According to r2SCAN, SnSi3 [Pmn21] (remark: without LO-TO splitting) has a maximum zone-center phonon frequency (no LO-TO splitting) of 486 1/cm.
According to PBEsol, W₂GeC [P6₃/mmc] (remark: without LO-TO splitting) has a maximum zone-center phonon frequency (no LO-TO splitting) of 643 1/cm.
According to TM, ordered Cd₀.₅Zn₀.₅Te [I4̄2d] has a formation energy of -0.3 eV per atom.
At the HSE06 level, Hf3TiP4 [P3m1] (at 2.5 GPa) shows a calculated band gap of 0.0 eV.
According to N12, Hf3Sn [Pm-3m] has a calculated band gap of 0.0 eV.
At the PET-OMat-S (machine-learned potential) level, CsAuTe3 [C2/c] shows a bulk modulus of 11 GPa.
According to MACE-MPA-0 (machine-learned potential), ScLiTe₂ [P3̄m1] has a G_VRH of 23.49 GPa, an E_VRH of 58.05 GPa, a C11 of 72.21 GPa, a C12 of 21.58 GPa, a C13 of 16.95 GPa and a C33 of 74.20 GPa.
According to r2SCAN, GaBP₂ [P3m1] has a lowest optical phonon frequency at Γ (imaginary shown as negative) of 74.52 1/cm.
At the optB88-vdW level, YLa₂Mg [P4/mmm] shows a cell volume per atom of 32 Å³/atom.
At the PBEsol level, NiMoGe₂ [P4mm] shows a DOS near E_F (about ±0.2 eV) of 0.649 states/eV per atom, a Fermi velocity averaged over the Fermi surface of 3.621 10⁵ m/s, a C11 of 218.3 GPa, a C12 of 87.74 GPa, a C13 of 63.61 GPa and a C33 of 145.8 GPa.
According to PBE0, Pd₂ZrO₆ [P3̄1m] has a calculated smallest valence-to-conduction band gap at the same k-point of 3.526 eV.
According to r2SCAN, MgRbH₃ [R3̄m] has a crystallographic density D_x of 2.478 g/cc, an average nearest-neighbor distance of 2.182 angstrom, an a-axis lattice constant of 5.975 angstrom, a lattice constant c of 22.00 angstrom and an average distance from Rb to its 12 nearest neighbors of 3.048 angstrom.
At the EAM (force field) level, Al₃Cu₃Ni₂ [P6̄2m] shows a bulk modulus of 89 GPa.
At the r2SCAN level, B19 PtMo shows an a-axis lattice constant of 4.476 angstrom, a unit-cell edge length b of 2.729 angstrom, a lattice constant c of 4.954 angstrom, a crystallographic density D_x of 15.97 g/cc, an average nearest-neighbor distance of 2.729 angstrom and a distance from platinum to the closest atom in its first coordination shell of 2.729 angstrom. Measurements on it find a = 4.475, b = 2.729, c = 4.914 Å (on the paper's own axes). Measurements on PtMo (phase not stated) find a density of 15.7 g/cm³ (approximate).
According to MACE-MPA-0 (machine-learned potential), CuGaCl4 [I-4] (-2% biaxial strain in the (001) plane) (remark: doubtful: it relaxed to a cell whose proportions differ from the given one's by over 8%) has a cell volume per atom of 29 Å³/atom. When unstrained CuGaCl4 (P-42c) is measured, the volume is 24.90 Å³/atom (288 K, diffraction).
According to r²SCAN+D3(BJ), 3R-TaS₂ (-2% uniaxial strain along [0001]) has a cell volume per atom of 19 Å³/atom. In experiments on unstrained TaS2 (Fmm2), the volume is 35.06 Å³/atom (diffraction).
According to r2SCAN, chalcopyrite GaAgS₂ [I4̄2d] (-0.75% uniaxial strain along [001]) has an a-axis lattice constant of 5.773 angstrom, a lattice constant c of 10.31 angstrom, a crystallographic density D_x of 4.671 g/cc, an average nearest-neighbor distance of 2.353 angstrom, a distance from silver to the closest atom in its first coordination shell of 2.557 angstrom and a longest Ag bond length in the first coordination shell of 2.557 angstrom. In the lab, unstrained GaAgS2 (I-42d) shows a = 5.757, c = 10.304 Å (X-ray diffraction) and a density of 4.7 g/cm³.
At the GW (G₀W₀@HSE06) level, ZrBaO₃ [R3̄c] shows a calculated smallest valence-to-conduction band gap at the same k-point of 5.161 eV. Experimentally, ZrBaO3 (cubic perovskite, Pm-3m) has a smallest direct gap of 4.89 eV (UV-visible transmittance).
At the Tersoff (force field) level, ordered Ge₀.₃Si₀.₇ [R3m] (+0.75% biaxial strain in the (0001) plane) (remark: without LO-TO splitting) shows a maximum zone-center phonon frequency (no LO-TO splitting) of 516 1/cm. As measured, Ge0.3Si0.7 (alloy, Fd-3m) has a highest zone-centre phonon of 499 cm⁻¹ (film, Raman).
At the r²SCAN+rVV10 level, InNiRh₂B [P4/mmm] shows a cell volume per atom of 13 Å³/atom.
At the HSE06 level, ordered MgGe₀.₅Sn₀.₅ [I4/mmm] shows a lowest optical phonon frequency at Γ (imaginary shown as negative) of 48.48 1/cm.
According to PET-MAD-S 1.6 (machine-learned potential), HfZrAs2S2 [Imm2] (remark: without LO-TO splitting) has a maximum zone-center phonon frequency (no LO-TO splitting) of 315 1/cm.
At the rVV10 level, GeSiC3 [R-3m] shows a Debye temperature Θ_D from the average sound velocity of 852.0 K.
At the PBEsol level, ordered Ga₀.₅Al₀.₅P₀.₅Sb₀.₅ [Pmm2] shows a calculated band gap of 0.2 eV.